crystal & symmetry & case & functional & volume [Å³/atom] & measured \\
\hline
LaHg2Tl & Fm-3m & - & DFT (PBEsol) & 26 & - \\
Ta$_{3}$NbO$_{10}$ (tantalum niobium oxide) & Cm & - & PET-OMat-S (machine-learned potential) & 14 & - \\
AgCuCdSiTe$_{4}$ & I$\bar{4}$ & +1.6% biaxial strain in the (001) plane & DFT (r2SCAN) & 30 & - \\
Na$_{2}$ZnSiSe$_{4}$ & I$\bar{4}$ & at 2 GPa & DFT (PBEsol) & 23 & - \\
Ti2PtAl3 & P63/mmc & +1% biaxial strain in the (0001) plane & DFT (PBEsol) & 16 & - \\
GaInO$_{3}$ (gallium indium oxide) & R3m & - & DFT (r2SCAN) & 12 & GaInO3 (P63/mmc): volume 11.42 Å³/atom (diffraction) \\
CsNa$_{2}$PSe$_{4}$ & I$\bar{4}$2m & - & PET-MAD-S 1.6+D3(BJ) (machine-learned potential) & 30 & - \\
C$_{12}$H$_{14}$N$_{4}$O$_{2}$ & P2$_{1}$/c & at 4.5 GPa & PET-OMat-S+D3(BJ) (machine-learned potential) & 7 & C12H14N4O2 (P21/c) at ambient pressure: volume 9.33 Å³/atom (288 K, diffraction) \\
intermetallic Ir$_{3}$Cd$_{7}$ & Im$\bar{3}$m & -1.5% biaxial strain in the (111) plane & CHGNet 0.3.0 (machine-learned potential) & 21 & - \\
intermetallic Ti$_{6}$RhCu & Cmmm & - & DFT (PBEsol) & 15 & - \\
intermetallic Fe$_{4}$Pt$_{5}$Ni & P4/mmm & - & EAM (force field) & 13 & - \\
TaNi2Al3 & P4/mmm & - & DFT (PBEsol) & 13 & - \\